Computed values

compound; space group; case; theory; remark; result; measured
Ta2O5 (tantalum pentoxide); Pmmn; -1.2% (001) biaxial strain; PBEsol; -; "longest distance from Ta to its first shell of neighbours 2.171 Å; strain normal to the (001) plane 0.728 %"; -
CdZn2S3; P3m1; [11-20] axis strained uniaxially by +1.5%; CHGNet 0.3.0 (machine-learned potential); -; volume 22 Å³ per atom; -
Co2Al9; P21/c; on the lattice of Ir2Al9; r2SCAN+rVV10; -; density of states within about 0.4 eV of the Fermi level 0.273 states/eV per atom; -
ordered W0.25Mo0.75Se2; P-6m2; +0.5% (0001) biaxial strain; rev-vdW-DF2; -; volume 21 Å³ per atom; -
BaSbCl; Cc; [010] axis strained uniaxially by +1%; PBE; -; volume 38 Å³ per atom; -
MnSn2; I4/mcm; +1% uniaxial strain along [100]; PET-OMat-S (machine-learned potential); -; volume 19 Å³ per atom; unstrained MnSn2 (I4/mcm): volume 19.94 Å³/atom (157 K, diffraction)
RuCoSi4; R-3m; -; LAK; doubtful: it includes the strain energy of another functional's geometry; energy of formation -0.2 eV per atom; -
trigonal tellurium; -; -; PBEsol; -; "lattice constant a 4.314 Å; lattice constant c 5.961 Å; density 6.616 g/cm³; mean distance to the nearest neighbour 2.912 Å"; a = 4.457, c = 5.929 Å (trigonal, 300 K), density 6.24 g/cm³ (hexagonal-rhombohedral, metallic)